Q: What does r2SCAN, at 300 K with vibrations give for CaTe3O8 (C2/c)?
A: The r2SCAN volume at 300 K including vibrational effects is 13.64 Å³ per atom.
When it is measured, the volume is 13.37 Å³/atom (diffraction).

Q: What does r²SCAN give for nisbite (nickel diantimonide) (remark: another defect is cheaper)?
A: The lowest energy change on exchanging the positions of two dissimilar atoms is 3.50 eV.

Task: estimate the r2SCAN+rVV10 result for the (001) surface of AsSe2 (C2, no. 5).
Answer: semi-local DFT electron affinity (EA) 3.97 eV and semilocal IP 5.27 eV

Q: What does r²SCAN give for the point defect Va_C⁰ in V8GaC4 (P63/mmc, no. 194) (at the C-rich extreme)?
A: The defect formation enthalpy ΔHf is 2.8 eV.

Q: What does r²SCAN give for Pd8Cu2In (C2/m, no. 12)?
A: The ΔHf is -0.2 eV atom⁻¹.

Task: estimate the r2SCAN+rVV10 result for ThSnTe (P4/nmm).
Answer: theoretical density 8.96 g/cm³, cohesive energy per atom 5.26 eV atom⁻¹ and density of states at the Fermi energy 0.206 per eV per atom

Task: estimate the r²SCAN result for Hg2OI (C2/c).
Answer: ΔHf -0.4 eV atom⁻¹

Q: What does r²SCAN give for the (210) surface of Ta2MoIr (P42/mmc, no. 131)?
A: The surface energy σ is 2.9 J/m^2.

Q: What does r2SCAN+rVV10 give for the point defect V_Te⁰ in chalcopyrite lithium indium ditelluride?
A: The total magnetic moment change ΔM upon vacancy formation is 0.00 μ_B.

Q: What does HSE give for LiNiMnO4 (Imma, no. 74)?
A: The computed minimum direct energy gap is 2.55 eV, the theoretical density is 4.64 g/cm³ and the energy relative to the most stable decomposition products is 32 meV/atom.

Task: estimate the RPBE result for Zr4CuGe (I422, no. 97).
Answer: DFT-RPBE CO adsorption energy -2.726 eV

Task: estimate the HSE result for ZrGe2O6 (P-31m, no. 162).
Answer: computed bandgap 5.4 eV